Simulation summary

Calculations on tetragonal Pt₂NiIn [P4/mmm, tetragonal] with PBEsol yield an electronic density of states near the Fermi level (within about 0.2 eV) of 0.791 states/eV per atom, an average Fermi velocity of 3.242 10⁵ m/s, a spin polarization around the Fermi energy of -33.14 %, a modulus of rigidity (Hill average) of 78.09 GPa, a VRH-averaged elastic modulus E of 208.4 GPa and an elastic tensor component C11 of 280.4 GPa. With PBEsol, we obtain for tetragonal LaBiCu₂O₂Te₂ [P4mm, tetragonal] a formation energy per atom of -1.23 eV/atom. With PET-MAD-S 1.6 (machine-learned potential), we obtain for tetragonal CsRbCd₂As₂ [P4mm, tetragonal] a minimum optical phonon frequency ω_min at the Γ point (imaginary modes negative) of 57.64 1/cm, an average lattice thermal conductivity at 300 K of 1.306 W/m·K, a phonon thermal conductivity perpendicular to the c-axis at 300 K of 1.695 W/m·K, a lattice thermal conductivity parallel to c (300 K) of 0.527 W/m·K and an average lattice thermal conductivity of the isotopically pure crystal at 300 K of 1.308 W/m·K. Calculations on monoclinic ZrTa₂TiSi₂ [Cm, monoclinic] with r²SCAN yield a mass density of 9.290 g/cm^3, an average distance from each atom to its closest neighbor of 2.624 Å, a lattice constant a of 8.795 Å, a b of 5.086 Å, a unit-cell parameter c of 6.254 Å and a β (conventional cell) of 134.6 °. Calculations on half-Heusler ScAuSn [F-43m] (-1% uniaxial strain along [001]) with r²SCAN yield a V/N of 22.5 Å³ per atom. When unstrained ScAuSn (F-43m) is measured, the volume is 22.04 Å³/atom (diffraction). With CHGNet 0.3.0+D3(BJ) (machine-learned potential), we obtain for trigonal W₄S₅Se₃ [P3m1, trigonal] (under 1.5 GPa pressure) a minimum optical phonon frequency ω_min at the Γ point (imaginary modes negative) of 12.19 1/cm. Calculations on monoclinic ZnInGe₃ [Cm, monoclinic] with PBEsol yield a V/N of 20.3 Å³ per atom. With HSE06, we obtain for tetragonal Cs₂NaAlBrF₅ [I4mm, tetragonal] a calculated bandgap of 5.68 eV. Calculations on Al3AsSb2 [I-4m2] (-1.5% uniaxial strain along [001]) with r²SCAN yield a V/N of 27.1 Å³ per atom. With PBEsol, we obtain for trigonal GaAlSb₂ [P3m1, trigonal] a V/N of 28.8 Å³ per atom. With r²SCAN, we obtain for tetragonal SrHg₂Al₂ [I4/mmm, tetragonal] an electronic density of states near the Fermi level (within about 0.2 eV) of 0.331 states/eV per atom. Calculations on NaGaO2 [I-42d] (-1% biaxial strain in the (100) plane) with HSE06+BSE yield a n_BSE(589 nm) of 1.863.